First-principles data

compound	symmetry	measured	theory	remark	E_f [eV atom⁻¹]
TaVC2	#160	-	r2SCAN	-	-0.13
NiRu2Al	#216	-	LDA	-	-0.07
FeSi-type PtGa	-	formation enthalpy -114.6 kJ/mol (298 K, direct synthesis calorimetry)	PBE	doubtful: it includes the strain energy of another functional's geometry	-0.61
MgCd2Se3	#156	-	PW91	-	-0.85